Calculated properties

When cubic barium zirconium oxide (Pm-3m, cubic) is calculated with PBE (remark: without LO-TO splitting), the top zone-centre optical mode is 476 cm^-1. Experimentally, BaZrO3 (Pm-3m) has a highest zone-centre phonon of 516 cm⁻¹ (cubic perovskite, single crystal, infrared reflectivity with Kramers-Kronig analysis).
We ran PBE on Li9Ge4 (P63/mmc) (remark: without LO-TO splitting) and found that its top zone-centre optical mode is 421 cm^-1.
We ran PBE+D3(BJ) on indium monobismuthide (P4/nmm, tetragonal) (uniaxial ε_[001] = +2.4%, ε⊥ = 0) (remark: doubtful: the pseudopotential, basis or grid may have caused an error; without LO-TO splitting) and found that its top zone-centre optical mode is 123 cm^-1.
We ran PBE on a sheet of WReO6 (+4.8% biaxial strain in its plane) (remark: without LO-TO splitting) and found that its top zone-centre optical mode is 1031 cm^-1.
We ran r²SCAN on a free-standing 2D crystal of carbon (remark: without LO-TO splitting) and found that its top zone-centre optical mode is 1598 cm^-1.
When rhombohedral potassium metaniobate (under biaxial strain of -0.8% in the (0001) plane) is calculated with LDA (remark: without LO-TO splitting), the top zone-centre optical mode is 577 cm^-1. In experiments on unstrained KNbO3 (R3m), the highest zone-centre phonon is 600 cm⁻¹ (A1(TO) frequency).
When 4H-metallic silver (uniaxially strained by +0.75% along [1-100]) is calculated with EAM (force field) (remark: without LO-TO splitting), the top zone-centre optical mode is 166 cm^-1.
When RbAu3AsI (P3m1) is calculated with PET-OMat-S (machine-learned potential) (remark: without LO-TO splitting), the top zone-centre optical mode is 237 cm^-1.